Task: estimate the PBE result for Pb3Bi2S6 (Cmcm).
Answer: E$_f$ -0.45 eV/atom

Task: estimate the vdW-DF2 result for lithium gallium diselenide (LiGaSe$_2$) (Pna2$_1$).
Answer: E$_f$ -0.96 eV/atom

Task: estimate the BLYP result for magnesium dibromide (MgBr$_2$) (P-3m1) (remark: it relaxed far from the starting structure).
Answer: E$_f$ -1.60 eV/atom
Experimentally, it has a formation enthalpy of -519 kJ/mol (298 K).

Q: What does revTPSS give for Ag2PdO2 (Immm)?
A: The E$_f$ is -0.16 eV/atom.

Q: What does RPBE give for Hf$_3$Si$_2$ (P4/mbm)?
A: The E$_f$ is -0.77 eV/atom.

Q: What does LDA give for karrooite (magnesium dititanate) (Cmcm)?
A: The E$_f$ is -3.34 eV/atom.
Measurements on it find a formation enthalpy of -2508 kJ/mol (powder, 298 K, quoted from thermochemical tables).

Q: What does revPBE give for V$_4$KO$_{10}$ (Cmcm) (remark: it relaxed far from the starting structure)?
A: The E$_f$ is -2.25 eV/atom.

Q: What does LDA give for A15 GaMo$_3$ (Pm-3n)?
A: The E$_f$ is -0.21 eV/atom.
When it is measured, the formation enthalpy is -66.4 kJ/mol (powder, high-temperature direct synthesis calorimetry).